First-principles data

ordered Mg₀.₂₅Zn₀.₇₅O (I4̄2m) | AFQMC on cohesion (with the RPA's size correction) | atomisation energy per atom calculated with AFQMC 4.09 eV atom⁻¹ | relative correlation contribution to the cohesive energy 37 %
Nb₃C (P2₁/m) | r²SCAN | formation energy per atom -0.4 eV atom⁻¹
NiTi2NbN5 (Cm) | r²SCAN | volume per atom 11 Å3/atom
Re₃Si (R3̄c) | r²SCAN | theoretical density 16.54 g/cm³ | atomisation energy per atom 6.73 eV atom⁻¹ | N(E_F) 0.595 per eV per atom
V₃O₇(110) (I4/mmm) | r²SCAN | γ_surf 0.4 J/m^2
TiB4 (Immm) | r²SCAN | volume per atom 9 Å3/atom
EuHfF₇ (P2₁) | the Hubbard-I limit (on PBEsol, with multiplets scaled to measurement) | valence-band-to-4f charge-transfer energy 5.12 eV | lanthanide valence in the Hubbard-I approximation 3
Co₄Sn₅ (C2/m) | r²SCAN (remark: the magnetic order is undecided) | largest atom-resolved magnetic moment 1.56 Bohr magnetons | energy by which FM order is favored over the best competing order -2 meV per magnetic atom
YNi₄PSe₄ (P3m1) | r2SCAN+rVV10 | volume per atom 18 Å3/atom
CaNi₄Ga₂ (P4₂/mnm) | r²SCAN | formation energy per atom -0.3 eV atom⁻¹
Ba₂Fe₃O₇ (Cmc2₁) | HSE06 | computed smallest valence-to-conduction band separation at the same k-point 2.58 eV
SrLa2MnO6 (C2) | r2SCAN+U | theoretical density 5.87 g/cm³ | formation energy ΔE_cp relative to the most competing phases 58 meV per atom